compound & space group & system & functional & remark & result & lab value \\
\hline
cubic GeS$_{2}$ & Fd$\bar{3}$m, No. 227 & - & evGW0@PBEsol & - & calculated electronic band gap 1.1 eV & GeS2 (phase not stated): band gap = 3.4 eV \\
cubic Ba$_{2}$CaSeO$_{6}$ & Fm$\bar{3}$m, No. 225 & - & DFT-LDA & - & polycrystalline shear modulus in the Voigt-Reuss-Hill approximation 84.76 GPa; isotropic Young's modulus in the Voigt–Reuss–Hill (VRH) scheme 209.5 GPa; c$_{11}$ 260.1 GPa; c$_{12}$ 68.22 GPa; c$_{44}$ 78.05 GPa & - \\
trigonal RbNiO$_{6}$I & P312, No. 149 & pressure: 1.5 GPa & revTPSS & - & electron effective mass 3.02 mₑ & - \\
orthorhombic Pd$_{7}$PbSb$_{2}$ & Fmmm, No. 69 & with the lattice vectors of Pd$_{7}$PbAs$_{2}$ & r2SCAN meta-GGA & doubtful & near-Fermi-level density of states (DOS, window half-width ≈ 0.2 eV) 0.396 states/eV per atom & - \\
tetragonal Fe$_{2}$NiZnP & P4/mmm, No. 123 & - & WC & not the ground state & near-Fermi-level density of states (DOS, window half-width ≈ 0.2 eV) 0.795 states/eV per atom; spin polarisation near the Fermi level -51.47 %; largest local magnetic moment (spin contribution) 2.099 μB & - \\
bcc Fe & Im-3m & +3% biaxial strain in the (110) plane & PBEsol+SOC & - & net spin moment 2.2 μB/atom & unstrained Fe (Im-3m): saturation moment per atom = 2.219 μB (0 K) \\
hexagonal Ta$_{4}$Pt$_{3}$ & P6/mmm, No. 191 & - & r2SCAN meta-GGA & - & formation energy per atom -0.5 eV/atom & - \\
orthorhombic TcPt$_{3}$O$_{6}$ & Cmmm, No. 65 & biaxially strained by -1.5% in the (010) plane & PBEsol+DMFT & - & maximum long-time d-shell magnetic moment in the paramagnetic phase 0.043 μB; maximum short-time (τ = 0) d-shell moment 1.140 μB; quasiparticle mass enhancement 1/Z 1.021 & - \\
trigonal Mn$_{3}$NbZn$_{8}$ & P3m1, No. 156 & pressure: 10 GPa & r2SCAN meta-GGA & - & near-Fermi-level density of states (DOS, window half-width ≈ 0.4 eV) 0.439 states/eV per atom; spin polarisation near the Fermi level -26.32 %; largest local magnetic moment (spin contribution) 3.873 μB & - \\
tetragonal AuAlTi$_{2}$O$_{6}$ & P4/mmm, No. 123 & pressure: 12 GPa & DFT (PBEsol) & - & calculated electronic band gap 0.0 eV & - \\
trigonal MgHg$_{2}$Zn$_{3}$Te$_{6}$ & P3m1, No. 156 & - & HSE06 hybrid DFT & - & lattice parameter a 4.472 Å; cell parameter along the c axis 22.09 Å; theoretical density 6.023 g/cc; mean NN distance 2.714 Å & - \\
monoclinic V$_{2}$Nb$_{2}$C$_{3}$ & C2/m, No. 12 & - & DFT (PBEsol) & - & volume 11 Å^3/atom & - \\
orthorhombic Cu$_{2}$CdSiS$_{4}$ & Aem2, No. 39 & - & HSE06 hybrid DFT & - & calculated electronic band gap 0.0 eV & Cu2CdSiS4 (orthorhombic, Pmn21): band gap = 2.45 eV \\
AlGeTaO6 & P42nm & - & AM05 & - & calculated electronic band gap 1.9 eV & - \\
Rb2NaSmCl6 & Fm-3m & on the lattice of Cs2NaSmCl6 & DFT (PBEsol) & - & mean NN distance 2.893 Å; mean Rb-site bond distance (CN = 12) 3.800 Å & - \\
tetragonal TiPtS$_{4}$ & I4$_{1}$md, No. 109 & - & HSE06 hybrid DFT & - & calculated electronic band gap 0.0 eV & - \\
monoclinic Al$_{3}$PtCu$_{4}$ & P2/m, No. 10 & - & r2SCAN meta-GGA & - & calculated electronic band gap 0.0 eV & - \\
tetragonal Mo$_{2}$Mn$_{2}$FeCoGa$_{2}$ & P$\bar{4}$m2, No. 115 & - & BEEF-vdW & - & calculated electronic band gap 0.0 eV & - \\
orthorhombic Fe$_{2}$Pd$_{3}$Pt$_{3}$ & Fmmm, No. 69 & - & PBEsol+DMFT & - & calculated electronic band gap 0.0 eV & - \\
orthorhombic BaSnO$_{2}$ & Pmmn, No. 59 & - & HSE06 hybrid DFT & - & calculated direct band gap 2.167 eV; median optical transition energy 6.610 eV & - \\
UReB3 & P63/mmc & +2.4% uniaxial strain along [11-20] & rMS-RPBEl & - & volume 11 Å^3/atom & unstrained UReB3 (P63/mmc): volume = 11.40 Å³/atom (diffraction) \\
PtAuBi2 & P-3m1 & - & DFT-LDA & without LO-TO splitting & highest optical phonon frequency at Γ 167 cm-1 & - \\
tetragonal WCo$_{2}$Zn & P4/mmm, No. 123 & under biaxial strain of -2.4% in the (001) plane, other dimensions fixed & HSE06 hybrid DFT & - & near-Fermi-level density of states (DOS, window half-width ≈ 0.2 eV) 0.411 states/eV per atom; ⟨v$_{F}$⟩ 6.794 10⁵ m/s & - \\
cubic ZrCo$_{4}$Cu & F$\bar{4}$3m, No. 216 & parallel spins & HSE06 hybrid DFT & - & near-Fermi-level density of states (DOS, window half-width ≈ 0.2 eV) 0.461 states/eV per atom; spin polarisation near the Fermi level -15.97 %; largest local magnetic moment (spin contribution) 1.887 μB & - \\
SrBi2TiO6 & R3 & - & HSE06 hybrid DFT & - & calculated direct band gap 4.168 eV; hole effective mass (harmonic mean over directions) 2.811 mₑ & - \\
monoclinic CoPt$_{3}$Pd$_{4}$ & C2/m, No. 12 & with the lattice vectors of CoPt$_{3}$Ni$_{4}$ & HSEsol & - & net spin moment 0.6 μB/atom & - \\
MnNi6Ga & P4/mmm & -0.8% uniaxial strain along [001] & DFT (PBEsol) & - & calculated electronic band gap 0.0 eV & - \\
tetragonal ordered Ge$_{0.5}$Si$_{0.5}$O$_{2}$ & I4$_{1}$md, No. 109 & under biaxial strain of +3% in the (001) plane, other dimensions fixed & GW (G0W0@PBE) & - & calculated direct band gap 4.950 eV & - \\
Mg3Y4Ag & P4/mmm & - & PET-MAD-S 1.6 (machine-learned potential) & without LO-TO splitting & highest optical phonon frequency at Γ 230 cm-1 & - \\
tetragonal SiS2 & I-42d & +2.4% shear strain between [110] and [001] & r2SCAN+D3(BJ)-ATM & - & E$_{strain}$ 1.572 meV per atom; shear stress 0.966 GPa & - \\
tetragonal RuMo$_{2}$SiN$_{2}$ & P4mm, No. 99 & - & r2SCAN+rVV10 & - & near-Fermi-level density of states (DOS, window half-width ≈ 0.2 eV) 0.766 states/eV per atom & - \\
monoclinic C$_{6}$H$_{14}$Cl$_{4}$CoAs$_{2}$ & P2$_{1}$/c, No. 14 & - & rVV10 & doubtful & electron effective mass 6.05 mₑ & - \\